At the DFT-r2SCAN level, Ag3Mo3O9(AsO4) in P-1 shows a cell volume per atom of 13 Å³ per atom.
According to DFT-r2SCAN, VMn2Fe5 in I4/mmm has a cell volume per atom of 12 Å³ per atom.
According to r2SCAN+U, NbVO4 in I41/a has a cell volume per atom of 10 Å³ per atom.
According to DFT-r2SCAN, Sc3O2S2 in C2/m has a cell volume per atom of 16 Å³ per atom.
According to DFT-r2SCAN, BaAg2BiF8 in Pmn21 has a cell volume per atom of 16 Å³ per atom.
At the DFT-r2SCAN level, HfNbMoAl in F-43m shows a cell volume per atom of 18 Å³ per atom.
According to DFT-r2SCAN, Ta7Mo in C2/m has a cell volume per atom of 18 Å³ per atom.
At the DFT-r2SCAN level, Th(CO3)2 in C2/c shows a cell volume per atom of 12 Å³ per atom.
According to DFT-r2SCAN, Ti2VAl3 in Cmmm has a cell volume per atom of 16 Å³ per atom.
In the lab, SrAu2Ge2 (I4/mmm) shows a volume of 21.05 Å³/atom (diffraction). According to DFT-r2SCAN, SrAu2Ge2 in I4/mmm has a cell volume per atom of 21 Å³ per atom.
At the DFT-r2SCAN level, SrCaMgZn in P4mm shows a cell volume per atom of 30 Å³ per atom.
According to DFT-r2SCAN, Cu6SnSi in Pmm2 has a cell volume per atom of 13 Å³ per atom.
At the r2SCAN+rVV10 level, Fr2Li2P2Se6 in C2/m shows a cell volume per atom of 30 Å³ per atom.
According to r2SCAN+U, Ce4FeO10 in P2/c has a cell volume per atom of 13 Å³ per atom.
At the DFT-r2SCAN level, MgIrTlH6 in P312 shows a cell volume per atom of 13 Å³ per atom.
According to DFT-r2SCAN, Ba2Au4In3Sn in P-4m2 has a cell volume per atom of 26 Å³ per atom.